Calculated properties

| compound | space group | case | method | remark | result | expt. |
|---|---|---|---|---|---|---|
| defect chalcopyrite Ga2CdSe4 | - | +4.5% biaxial strain parallel to (001) | DFT-LDA | - | computed band gap 1.05 eV | unstrained Ga2CdSe4 (I-4): band gap 2.43 eV (single crystal, photoelectric measurements) |
| ordered Cd0.25Hg0.25Zn0.5Se | P3m1 | - | PET-OMAD-S (machine-learned potential) | without LO-TO splitting | highest-frequency Γ mode without LO–TO splitting 223 1/cm | - |
| ordered Ba0.5Sr0.5TiO3 | P4/mmm | +3.6% biaxial strain parallel to (110) | DFT-LDA | - | electron effective mass 0.58 m_e | - |
| GeSi5 | P3m1 | - | GGA-PBE | - | incompressibility 84 GPa | - |
| SnTiTe4 | P2/m | +1% uniaxial deformation along [010] | GGA-PBE | - | density of states N(E) averaged over approximately EF ± 0.2 eV 0.513 states/eV per atom | - |
| IrCuAl2 | P4/mmm | at 2 GPa | LAK | - | density of states N(E) averaged over approximately EF ± 0.2 eV 0.253 states/eV per atom; average Fermi velocity 7.022 10⁵ m/s | - |
| NbSi5C6 | P3m1 | -0.8% biaxial strain parallel to (0001) | PET-OMat-S (machine-learned potential) | - | cell volume per atom 11.0 Å^3/atom | - |
| spinel In2NiO4 | - | - | DFT-LDA | - | magnetic moment per atom 0.29 μ_B/atom | - |
| AlLu4LiSe8 | F-43m | (110) plane strained biaxially by +2.4%, remaining dimensions unchanged | HSE06@PBE | - | computed band gap 1.41 eV | - |
| Li2MgMn3O8 | R-3m | -0.8% biaxial strain in the (0001) plane | CHGNet 0.3.0 (machine-learned potential) | - | ΔE vs. the undeformed cell 0.822 meV per atom; average in-plane stress (tensile positive) -1.686 GPa | - |
| V6Cs2O13 | C2/m | - | PBE+U | - | highest spin moment of any atom 1.060 μ_B | - |
| Co3Rh3Ru2 | P3m1 | +3% biaxial strain parallel to (0001) | WC | - | magnetic moment per atom 0.79 μ_B/atom | - |
| CdCsCl3 | R3m | using the CsGeCl3 cell parameters | GGA-PBEsol | - | lowest zone-center optical phonon frequency (negative if imaginary) 43.68 1/cm; ε∞ (isotropic average) 3.538; polarization-averaged long-wavelength refractive index 1.881; Δn (ne − no) 0.000 | unstrained CdCsCl3 (P63/mmc): refractive index 1.75 (at 589 nm, along c, grain immersion in white light) |
| InSi2VO8 | I-4m2 | - | GGA-PBE | - | a-axis length 6.470 Å; lattice parameter c 5.976 Å; crystal density 4.646 g/cm³; mean nearest-neighbour distance 1.711 Å | - |
| ordered In0.5Al0.5P | P3m1 | -1% biaxial strain parallel to (11-20) | GGA-PBEsol | - | static εr 11.7 | - |
| fluorite-type NiSi2 | - | applied [001]–[110] shear of +3.6% | GFN1-xTB (tight binding) | without LO-TO splitting | highest-frequency Γ mode without LO–TO splitting 204 1/cm | - |